Computed values

GaTe in P63/mmc
functional: r2SCAN meta-GGA
volume: 31.9 Å³/atom
lab value: GaTe (C2/m): volume = 29.94 Å³/atom (diffraction)

Si-polar (111) surface of zinc-blende SiC with CN at two-thirds of the sites and antimony at the rest
functional: DFT (PBEsol)
remark: counted from the hydrogen-terminated face
surface stress change: -5.19 N/m

LaIrGa(210) surface in Pnma
functional: learned potential, on a structure that it relaxed and DFT didn't
carbon adatom adsorption energy Ead predicted by an ML potential on its own relaxed structure: 2.30 eV
oxygen adatom adsorption energy Ead predicted by an ML potential on its own relaxed structure: -0.97 eV
E_ads(C) − E_ads(O) (MLIP relaxation and energies): 3.27 eV

MoS2 with Nb impurities at 10^19.4 cm⁻³, grown at 675 °C under conditions corresponding to 0.1 on a scale from anion-poor (0) to anion-rich (1)
functional: VASP (PBEsol with hybrid band edges)
log10 hole carrier concentration (cm-3): 18.20
chemical-potential supersaturation: -0.0369 eV

Pt3Al(111) surface in Pm-3m
functional: DFT (PBE)
vacuum work function: 5.08 eV

OV⁰ in 3C-SiC at (+2, +2, −1)% strain
functional: ΔSCF r²SCAN with Berry-phase dipoles
Stark-shift dipole moment in the z direction: -0.614 D

BaPd5 in P6/mmm
functional: BEEF-vdW
formation energy per atom: -0.38 eV atom⁻¹

SrMo2N3 in P-6m2
functional: r²SCAN+rVV10
density: 7.74 g/cm^3
formation energy ΔEcp relative to the most competing phases: 233 meV atom⁻¹
atomization energy per atom: 5.36 eV atom⁻¹
electronic DOS g(EF): 0.35 per eV per atom